With revPBE, we obtain for B2 TiZn a volume per atom of 15.8 A^3/atom.

Calculations on a nanosheet of Ga2TeSe (+1% biaxial strain in its plane) with PBE yield a lowest Γ-point phonon frequency excluding acoustic modes (imaginary reported as negative) of 48.12 cm^-1.

With AM05, we obtain for Ge2ZrSnO6 (P4/mmm) a heat of formation of -1.55 eV/atom.

With PBEsol, we obtain for the iron cobalt boride FeCoB (Fmmm, orthorhombic) (+3% shear strain between [010] and [100]) a mean nearest-neighbour distance of 2.094 angstrom, a shortest Fe–neighbor distance in the first coordination shell of 2.134 angstrom and a longest center-to-vertex distance in the Fe coordination polyhedron of 2.672 angstrom.

With PBE+D3(BJ), we obtain for NbPBr (P-6m2) (-1.5% biaxial strain in the (0001) plane) a strain component in the direction normal to (0001) of 0.804 %.

With PBE, we obtain for a sheet of Sb2Te3 (-3% biaxial strain in its plane) an ionization potential (IP) of 4.67 eV.

With PBEsol, we obtain for PtCo3Si4 (Amm2) (+3.38% shear strain between [100] and [001]) a magnetic moment per atom of 0.17 μB/atom.

Calculations on the cadmium mercury zinc sulfide CdHgZn3S5 (R3m, rhombohedral) with HSEsol yield a theoretical band gap Eg of 1.66 eV.

Calculations on 3C-germanium carbide with PBEsol+D3 yield a shear modulus (VRH average) of 152.4 GPa, a Hill-averaged Young's modulus of 362.7 GPa, an elastic modulus C11 of 336.5 GPa, an elastic modulus C12 of 123.8 GPa and an elastic modulus C44 of 194.1 GPa.

Calculations on WMoO6 (P21) with PBE (remark: doubtful) yield a harmonic mean of the directional hole effective masses of 1.762 m0.

Calculations on the cobalt nickel silicide CoNi3Si8 (Cmmm, orthorhombic) (+4.5% uniaxial strain along [010]) with LAK yield a near-Fermi-level density of states (DOS, window half-width ≈ 0.4 eV) of 0.169 states/eV per atom.

With PET-OMAD-S (machine-learned potential), we obtain for Ge3SiO8 (C2/m, monoclinic) (-1.6% uniaxial strain along [100]) an E_strain of 1.555 meV atom⁻¹ and a longitudinal stress in uniaxial tension (+) or compression (−) of -3.545 GPa.

With PBEsol, we obtain for VCoAg (Imm2) (remark: doubtful) a near-Fermi-level density of states (DOS, window half-width ≈ 0.2 eV) of 1.018 states/eV per atom and a Fermi velocity averaged over the Fermi surface of 1.791 10⁵ m/s.

With PBEsol, we obtain for the indium copper oxide InCu3O2 (Pmma, orthorhombic) a near-Fermi-level density of states (DOS, window half-width ≈ 0.4 eV) of 0.170 states/eV per atom.

Calculations on lead scandium tantalum oxide (P4/mmm, tetragonal) (at 2 GPa) with PBE (remark: doubtful) yield an electron band mass of 0.46 m0.

With r2SCAN, we obtain for the iron cobalt boride Fe3CoB4 (Pm, monoclinic) (-2% uniaxial strain along [001]) a longest center-to-vertex distance in the Fe coordination polyhedron of 2.198 angstrom and a mean ε_trans of 0.562 %.

Calculations on Sn2GeSi5 (Pm) (+4.5% biaxial strain in the (100) plane) with SevenNet-l3i5 (machine-learned potential) yield a volume per atom of 25.5 A^3/atom.

With PBE+D3(BJ), we obtain for SbBiNAs (R3m, rhombohedral) a heat of formation of 0.39 eV/atom.

Calculations on the yttrium lead bismuth oxide YPb2BiO6 (Fm-3m, cubic) with LAK (remark: doubtful) yield a harmonic mean of the directional hole effective masses of 1.759 m0.

With PBEsol, we obtain for the zirconium niobium oxide Zr3Nb2O10 (C2/m, monoclinic) (remark: doubtful) a near-Fermi-level density of states (DOS, window half-width ≈ 0.4 eV) of 0.482 states/eV per atom.

Calculations on InGaAl2N4 (P-42m) (-1.6% uniaxial strain along [001]) with PET-OMat-S (machine-learned potential) yield an E_strain of 1.378 meV atom⁻¹ and a longitudinal stress in uniaxial tension (+) or compression (−) of -2.274 GPa.

Calculations on the molybdenum rhenium telluride MoReTe4 (P-6m2, hexagonal) (at 1.5 GPa) with HSEsol yield a largest single-site spin moment (m_max) of 0.922 μB.

Calculations on ferroelectric lithium metaniobate (R3c, rhombohedral) with PET-OMat-S (machine-learned potential) yield a shear modulus (VRH average) of 54.85 GPa, a Hill-averaged Young's modulus of 140.2 GPa, an elastic modulus C11 of 182.9 GPa, an elastic modulus C12 of 59.09 GPa, an elastic modulus C13 of 64.65 GPa and an elastic modulus C33 of 209.2 GPa. Experimentally, LiNbO3 (R3c) has a shear modulus of 68 GPa, a Young's modulus of 170 GPa, a C11 of 203 GPa (single crystal, constant field), a C12 of 53 GPa (trigonal, single crystal, 298 K), a C13 of 75 GPa (single crystal, constant field) and a C33 of 234.6 GPa (296 K, ultrasonic velocities).

With PBE, we obtain for Sn2Si5C2Ge5 (R3m, rhombohedral) (+1% uniaxial strain along [0001]) a near-Fermi-level density of states (DOS, window half-width ≈ 0.4 eV) of 0.125 states/eV per atom, an E_strain of 1.056 meV atom⁻¹ and a longitudinal stress in uniaxial tension (+) or compression (−) of 1.621 GPa.